Simulation summary

1. Zr3CN2 in C2/m: PET-OMat-S (machine-learned potential) (remark: without LO-TO splitting) highest zone-center phonon frequency 574 cm-1
2. Ti$_{2}$AgCu$_{3}$ in P3m1: EAM (force field) (remark: without LO-TO splitting) highest zone-center phonon frequency 272 cm-1
3. IrPtNi$_{6}$Si$_{8}$ in Pm: PET-OMat-S (machine-learned potential) (remark: without LO-TO splitting) highest zone-center phonon frequency 431 cm-1
4. wurtzite ZnTe in P63mc, +1.5% biaxial strain in the (0001) plane: PBEsol (remark: without LO-TO splitting) highest zone-center phonon frequency 176 cm-1; vs experiment: unstrained ZnTe (F-43m): highest zone-centre phonon 176.8 cm⁻¹ (inelastic neutron scattering at room temperature)
5. LaYO3 in P3m1: PBEsol (remark: without LO-TO splitting) highest zone-center phonon frequency 492 cm-1
6. Ga$_{5}$NSb$_{4}$ in Imm2: MACE-MPA-0 (machine-learned potential) (remark: without LO-TO splitting) highest zone-center phonon frequency 478 cm-1
7. LiMg2Pt in Fm-3m, -0.5% biaxial strain in the (001) plane: PBE (remark: without LO-TO splitting) highest zone-center phonon frequency 393 cm-1
8. hcp Ag in P6$_{3}$/mmc: GFN1-xTB (tight binding) (remark: without LO-TO splitting) highest zone-center phonon frequency 163 cm-1
9. PtAl$_{4}$ in Ccce: MACE-MPA-0 (machine-learned potential) (remark: without LO-TO splitting) highest zone-center phonon frequency 330 cm-1
10. RbMgBi in P4/nmm: PET-OMAD-S (machine-learned potential) (remark: without LO-TO splitting) highest zone-center phonon frequency 233 cm-1
11. SiGe in Pmma, -1.2% biaxial strain in the (100) plane: PET-MAD-S 1.6 (machine-learned potential) (remark: without LO-TO splitting) highest zone-center phonon frequency 488 cm-1; vs experiment: Si0.5Ge0.5 (diamond-type random alloy, Fd-3m): highest zone-centre phonon 490 cm⁻¹ (film, 300 K, Raman scattering)
12. KV$_{2}$O$_{5}$ in Pmmn: PBEsol (remark: without LO-TO splitting) highest zone-center phonon frequency 1018 cm-1
13. CrN in P6$_{3}$/mmc, cell parameters taken from WN: PET-OMat-S (machine-learned potential) (remark: without LO-TO splitting) highest zone-center phonon frequency 305 cm-1; vs experiment: CrN (Fm-3m): highest zone-centre phonon 403 cm⁻¹ (film, 300 K, far-infrared ellipsometry)
14. MoNbS$_{4}$ in P-6m2: PBE+D3(BJ) (remark: without LO-TO splitting) highest zone-center phonon frequency 445 cm-1
15. TiSnS$_{4}$ in I-4, +3% uniaxial strain parallel to [001]: LDA (remark: without LO-TO splitting) highest zone-center phonon frequency 426 cm-1
16. InSe, atomically thin sheet, in-plane ε$_{xx}$ = ε$_{yy}$ = +3%: PET-MAD-S 1.6 (machine-learned potential) (remark: without LO-TO splitting) highest zone-center phonon frequency 218 cm-1
17. zinc-blende InAs in F-43m, +1% (110) biaxial strain: SevenNet-l3i5 (machine-learned potential) (remark: without LO-TO splitting) highest zone-center phonon frequency 196 cm-1; vs experiment: unstrained InAs (F-43m): highest zone-centre phonon 217 cm⁻¹ (at room temperature, by Raman scattering)
18. CeLaFe$_{2}$Ge$_{2}$ in P4mm: PET-OMat-S (machine-learned potential) (remark: without LO-TO splitting) highest zone-center phonon frequency 260 cm-1
19. Hg2ClI in I4mm, +1% uniaxial strain along [110]: rev-vdW-DF2 (remark: without LO-TO splitting) highest zone-center phonon frequency 231 cm-1
20. B2 TiZn in Pm-3m, -0.8% (001) biaxial strain: PBEsol (remark: without LO-TO splitting) highest zone-center phonon frequency 235 cm-1
21. ScPO$_{4}$ in I-4, cell parameters taken from AlPO$_{4}$: PBEsol (remark: without LO-TO splitting) highest zone-center phonon frequency 1005 cm-1
22. SrHg$_{2}$As$_{2}$ in I4/mmm: PET-OMat-S (machine-learned potential) (remark: without LO-TO splitting) highest zone-center phonon frequency 195 cm-1
23. SrSn$_{2}$As$_{2}$ in R-3m, +1.6% (0001) biaxial strain, out-of-plane dimension fixed: revPBE+D3(BJ) (remark: without LO-TO splitting) highest zone-center phonon frequency 191 cm-1
24. rutile GeO$_{2}$: PET-OMat-S (machine-learned potential) (remark: without LO-TO splitting) highest zone-center phonon frequency 779 cm-1; vs experiment: highest zone-centre phonon 873 cm⁻¹ (rutile-type, 300 K, micro-Raman spectroscopy)